First-principles data

Calculations on orthorhombic WP ([100] axis strained uniaxially by -1%) with DFT (PBEsol) yield a volume per atom of 14 Å3/atom. In experiments on unstrained WP (Pnma), the volume is 14.39 Å³/atom (diffraction). With DFT (r2SCAN), we obtain for VGe2 in Fddd a volume per atom of 15 Å3/atom. Calculations on Mo2TiSi2C5 in R3m with DFT (PBEsol) yield a volume per atom of 12 Å3/atom. Calculations on CaInSn4 in C2/m with DFT (PBEsol) yield a volume per atom of 27 Å3/atom.